Relaxed structures from a DFT study of Mn on Zn's site in ZnInGaO4 (R3m); ordered model

They can include metastable forms, forms that only their symmetry keeps from distorting, and reference structures, such as a clean host or a free molecule. Many lattices were held, and may come from another functional.

A supercell with the defect (9 Ga, 9 In, 1 Mn, 36 O and 8 Zn atoms, charge +1, net moment 4 μB), relaxed in r2SCAN:
63
Lattice="-4.9757 -8.6182 0 -9.9514 0 0 3.3171 -3.8303 -8.603" pbc="T T T"
Mn -6.634 -3.83 -8.439
O -8.29 -10.53 -8.052
O -1.659 -10.503 -8.08
O -4.951 -4.8 -8.081
O 1.624 -4.805 -8.069
O -4.981 -10.533 -8.034
O -6.638 -7.662 -8.034
O -3.31 -7.655 -8.036
O -0.004 -7.65 -8.033
O -1.653 -4.793 -8.034
O -6.636 -3.832 -6.378
Ga -11.612 -10.494 -6.064
Ga -8.291 -10.532 -6.076
Ga -4.982 -10.523 -6.055
O -9.955 -9.577 -6.1
O -6.636 -9.577 -6.077
O -3.321 -9.574 -6.095
Ga -9.957 -7.661 -6.07
Ga -6.629 -7.671 -6.055
Ga -3.323 -7.664 -6.056
O -8.286 -6.711 -6.066
O -4.976 -6.706 -6.096
O -1.673 -6.711 -6.055
Ga -8.33 -4.809 -6.066
Ga -4.943 -4.809 -6.064
Ga -1.662 -4.792 -6.07
O -3.32 -3.833 -6.1
O -0.004 -3.82 -6.065
O -9.951 -7.664 -4.121
O -6.594 -7.68 -4.078
O -3.361 -7.685 -4.076
O -8.249 -4.762 -4.144
O -5.021 -4.771 -4.143
O -1.663 -4.785 -4.121
O -6.643 -1.962 -4.143
O -3.317 -1.914 -4.123
O 0.003 -1.87 -4.077
In -9.949 -9.582 -3.064
In -11.609 -6.702 -3.054
In -8.289 -6.702 -3.059
In -9.949 -3.827 -3.059
In -3.322 -3.824 -3.063
In -13.262 -9.583 -3
In -6.644 -9.581 -2.999
In -4.979 -6.692 -3
In -6.632 -3.828 -2.993
O -11.6 -8.625 -1.994
O -8.299 -8.612 -1.986
O -9.939 -5.737 -2
O -6.64 -5.747 -1.973
O -3.319 -5.732 -1.993
O -8.298 -2.876 -1.974
O -4.968 -2.867 -1.982
O -1.657 -2.879 -1.986
O -4.974 -8.615 -1.739
Zn -11.575 -8.606 -0.021
Zn -8.324 -8.599 -0.023
Zn -9.947 -5.74 -0.021
Zn -6.666 -5.724 -0.004
Zn -3.292 -5.718 -0.021
Zn -11.611 -2.906 -0.023
Zn -8.292 -2.907 -0.004
Zn -4.975 -2.87 -0.01

A supercell with the defect (25 Ga, 25 In, 1 Mn, 100 O and 24 Zn atoms, charge +1, net moment 4 μB), relaxed in r2SCAN:
175
Lattice="-8.2929 -4.7879 8.603 0 9.5758 8.603 -8.2929 4.7879 -8.603" pbc="T T T"
Mn -8.294 4.788 -8.445
O -8.293 4.788 -6.391
Ga -9.993 3.806 -6.082
Ga -6.594 3.806 -6.082
Ga -8.293 6.75 -6.082
O -9.909 3.855 -4.162
O -6.678 3.855 -4.162
O -8.293 6.653 -4.162
In -13.265 1.917 -3.053
In -9.946 1.915 -3.056
In -6.641 1.915 -3.056
In -3.321 1.917 -3.053
In -11.607 4.793 -3.056
In -4.979 4.793 -3.056
In -9.954 7.655 -3.056
In -6.632 7.655 -3.056
In -8.293 10.529 -3.053
In -8.293 4.788 -2.998
O -11.593 2.883 -2.001
O -8.293 2.868 -1.986
O -4.994 2.883 -2.001
O -9.956 5.747 -1.986
O -6.631 5.747 -1.986
O -8.293 8.598 -2.001
Zn -13.216 0.009 -0.014
Zn -3.37 0.009 -0.014
Zn -11.597 2.881 -0.02
Zn -8.293 2.867 -0.003
Zn -4.99 2.881 -0.021
Zn -1.693 2.914 -0.014
Zn -9.957 5.748 -0.003
Zn -6.63 5.748 -0.003
Zn -8.293 8.602 -0.02
Zn -6.616 11.441 -0.014
O -13.263 1.919 0.548
O -3.324 1.919 0.548
O -8.293 4.788 0.542
O -8.293 10.526 0.548
O -9.954 1.907 0.551
O -6.633 1.907 0.551
O -11.618 4.79 0.551
O -4.968 4.79 0.551
O -9.958 7.666 0.551
O -6.628 7.666 0.551
Ga -11.592 -0.967 2.53
Ga -8.293 -0.961 2.539
Ga -4.995 -0.967 2.53
O -13.259 -0.005 2.485
O -9.946 0.001 2.522
O -6.64 0.001 2.522
O -3.327 -0.005 2.485
Ga -13.262 1.919 2.519
Ga -9.95 1.916 2.525
Ga -6.636 1.916 2.525
Ga -3.324 1.919 2.52
O -14.927 2.884 2.484
O -11.608 2.874 2.505
O -8.293 2.873 2.499
O -4.978 2.874 2.505
O -1.659 2.884 2.484
Ga -14.926 4.809 2.53
Ga -11.609 4.789 2.525
Ga -8.293 4.788 2.522
Ga -4.977 4.789 2.525
Ga -1.66 4.809 2.53
O -13.265 5.75 2.522
O -9.951 5.745 2.499
O -6.635 5.745 2.499
O -3.321 5.75 2.522
Ga -13.271 7.662 2.539
Ga -9.952 7.659 2.525
Ga -6.634 7.659 2.525
Ga -3.315 7.662 2.539
O -11.612 8.613 2.522
O -8.293 8.616 2.505
O -4.974 8.613 2.522
Ga -11.628 10.522 2.53
Ga -8.293 10.525 2.52
Ga -4.959 10.522 2.53
O -9.961 11.485 2.484
O -6.625 11.485 2.484
O -11.618 -0.954 4.481
O -8.293 -0.96 4.497
O -4.969 -0.955 4.482
O -13.275 1.911 4.467
O -9.952 1.921 4.479
O -6.635 1.921 4.479
O -3.311 1.911 4.467
O -14.928 4.78 4.481
O -11.605 4.785 4.479
O -8.293 4.788 4.476
O -4.981 4.785 4.479
O -1.658 4.78 4.481
O -13.271 7.661 4.497
O -9.947 7.657 4.479
O -6.64 7.657 4.479
O -3.316 7.661 4.497
O -11.604 10.538 4.482
O -8.293 10.54 4.467
O -4.983 10.538 4.481
In -11.6 8.613 5.55
In -4.986 8.613 5.55
In -8.293 -2.857 5.611
In -9.953 0.011 5.55
In -6.634 0.011 5.55
In -11.607 2.874 5.553
In -8.293 2.878 5.555
In -4.979 2.874 5.553
In -13.26 5.739 5.55
In -9.947 5.743 5.555
In -6.639 5.743 5.555
In -3.326 5.739 5.55
In -14.913 8.61 5.611
In -8.293 8.614 5.553
In -1.673 8.61 5.611
O -9.965 -1.904 6.625
O -6.621 -1.904 6.625
O -11.615 0.961 6.614
O -8.293 0.963 6.617
O -4.971 0.961 6.614
O -13.269 3.824 6.614
O -9.951 3.831 6.622
O -6.636 3.831 6.622
O -3.318 3.825 6.614
O -14.925 6.686 6.625
O -11.605 6.7 6.617
O -8.293 6.702 6.622
O -4.981 6.7 6.617
O -1.662 6.686 6.625
O -13.253 9.582 6.625
O -9.947 9.578 6.614
O -6.64 9.578 6.614
O -3.334 9.582 6.625
Zn -6.601 -1.874 8.589
Zn -11.611 0.973 8.588
Zn -8.293 0.985 8.585
Zn -4.975 0.973 8.588
Zn -13.256 3.822 8.588
Zn -9.945 3.834 8.594
Zn -6.641 3.834 8.594
Zn -3.33 3.822 8.588
Zn -11.586 6.689 8.585
Zn -8.293 6.695 8.594
Zn -5 6.689 8.585
Zn -1.678 6.653 8.589
Zn -9.938 9.568 8.588
Zn -6.648 9.568 8.588
O -8.293 -2.839 9.113
O -14.898 8.601 9.113
O -1.689 8.601 9.113
O -9.944 0.026 9.166
O -6.642 0.026 9.166
O -11.601 2.878 9.17
O -8.293 2.883 9.18
O -4.986 2.878 9.17
O -13.243 5.739 9.166
O -9.943 5.74 9.18
O -6.644 5.74 9.18
O -3.344 5.739 9.166
O -11.592 8.599 9.166
O -8.293 8.607 9.17
O -4.995 8.599 9.166
O -9.95 3.831 11.147
O -6.636 3.831 11.147
O -8.293 6.701 11.147
O -8.293 0.982 11.158
Ga -8.293 2.89 11.157
Ga -9.937 5.737 11.157
Ga -6.649 5.737 11.157
O -11.589 6.691 11.158
O -4.998 6.69 11.158
O -8.293 2.918 13.147
O -9.912 5.723 13.147
O -6.674 5.722 13.147
O -8.293 4.788 15.469

A supercell with the defect (9 Ga, 9 In, 1 Mn, 36 O and 8 Zn atoms, charge +1, net moment 4 μB), relaxed in HSE06:
63
Lattice="-4.9688 -8.6062 0 -9.9376 0 0 3.3125 -3.825 -8.6122" pbc="T T T"
Mn -6.623 -3.824 -8.448
O -8.279 -10.516 -8.057
O -1.658 -10.491 -8.088
O -4.946 -4.795 -8.089
O 1.625 -4.798 -8.075
O -4.973 -10.519 -8.039
O -6.628 -7.652 -8.04
O -3.306 -7.646 -8.042
O -0.004 -7.64 -8.038
O -1.65 -4.788 -8.038
O -6.625 -3.826 -6.392
Ga -11.597 -10.477 -6.073
Ga -8.28 -10.518 -6.083
Ga -4.976 -10.509 -6.062
O -9.942 -9.564 -6.105
O -6.627 -9.564 -6.08
O -3.317 -9.561 -6.096
Ga -9.944 -7.651 -6.077
Ga -6.619 -7.662 -6.062
Ga -3.319 -7.654 -6.063
O -8.274 -6.704 -6.07
O -4.969 -6.699 -6.097
O -1.673 -6.704 -6.058
Ga -8.32 -4.804 -6.075
Ga -4.934 -4.806 -6.073
Ga -1.66 -4.787 -6.077
O -3.316 -3.829 -6.104
O -0.004 -3.815 -6.07
O -8.239 -4.757 -4.156
O -5.013 -4.766 -4.153
O -6.633 -1.959 -4.154
O -9.938 -7.654 -4.127
O -6.584 -7.672 -4.079
O -3.358 -7.677 -4.076
O -1.66 -4.779 -4.127
O -3.313 -1.913 -4.129
O 0.002 -1.866 -4.079
In -9.935 -9.57 -3.078
In -11.593 -6.694 -3.067
In -8.278 -6.694 -3.072
In -9.936 -3.822 -3.072
In -3.318 -3.82 -3.077
In -13.243 -9.571 -3.011
In -6.636 -9.569 -3.009
In -4.973 -6.684 -3.01
In -6.622 -3.824 -3.014
O -11.583 -8.615 -2.012
O -8.287 -8.602 -2.004
O -9.925 -5.73 -2.019
O -6.631 -5.737 -1.995
O -3.315 -5.724 -2.012
O -8.284 -2.875 -1.995
O -4.963 -2.865 -2.003
O -1.655 -2.876 -2.004
O -4.966 -8.604 -1.736
Zn -11.559 -8.596 -0.031
Zn -8.312 -8.588 -0.033
Zn -9.933 -5.734 -0.03
Zn -6.657 -5.717 -0.017
Zn -3.288 -5.711 -0.031
Zn -8.28 -2.905 -0.018
Zn -4.969 -2.867 -0.022
Zn -1.657 -2.902 -0.032

A supercell with the defect (9 Ga, 9 In, 1 Mn, 36 O and 8 Zn atoms, charge +1, net moment 4 μB), relaxed in PBEsol:
63
Lattice="-4.9748 -8.6167 0 -9.9497 0 0 3.3166 -3.8296 -8.5971" pbc="T T T"
Mn -6.632 -3.831 -8.439
O -8.288 -10.528 -8.053
O -1.658 -10.51 -8.086
O -4.956 -4.796 -8.087
O 1.63 -4.801 -8.074
O -4.981 -10.531 -8.035
O -6.637 -7.662 -8.035
O -3.309 -7.654 -8.038
O -0.004 -7.648 -8.035
O -1.652 -4.793 -8.036
O -6.634 -3.832 -6.39
Ga -11.61 -10.494 -6.066
Ga -8.29 -10.531 -6.076
Ga -4.981 -10.522 -6.055
O -9.954 -9.577 -6.105
O -6.635 -9.576 -6.077
O -3.32 -9.573 -6.1
Ga -9.956 -7.66 -6.071
Ga -6.627 -7.67 -6.055
Ga -3.322 -7.663 -6.056
O -8.284 -6.711 -6.069
O -4.975 -6.706 -6.101
O -1.674 -6.712 -6.054
Ga -8.328 -4.809 -6.068
Ga -4.943 -4.809 -6.065
Ga -1.662 -4.793 -6.071
O -3.32 -3.834 -6.105
O -0.004 -3.82 -6.068
O -9.949 -7.665 -4.121
O -6.593 -7.68 -4.076
O -3.361 -7.685 -4.073
O -8.248 -4.762 -4.145
O -5.02 -4.773 -4.143
O -1.663 -4.785 -4.121
O -6.643 -1.962 -4.144
O -3.317 -1.915 -4.123
O 0.003 -1.87 -4.075
In -9.949 -9.582 -3.066
In -11.608 -6.702 -3.056
In -8.288 -6.702 -3.06
In -9.948 -3.827 -3.06
In -3.323 -3.825 -3.065
In -13.26 -9.582 -2.998
In -6.643 -9.58 -2.997
In -4.979 -6.693 -2.997
In -6.631 -3.829 -2.996
O -11.597 -8.624 -1.995
O -8.298 -8.612 -1.988
O -9.938 -5.738 -2.003
O -6.64 -5.747 -1.975
O -3.318 -5.731 -1.994
O -8.297 -2.878 -1.975
O -4.968 -2.868 -1.986
O -1.658 -2.881 -1.988
O -4.973 -8.616 -1.732
Zn -11.575 -8.604 -0.024
Zn -8.32 -8.597 -0.026
Zn -9.945 -5.74 -0.026
Zn -6.663 -5.726 -0.007
Zn -3.292 -5.72 -0.023
Zn -11.607 -2.905 -0.026
Zn -8.291 -2.906 -0.007
Zn -4.975 -2.87 -0.016
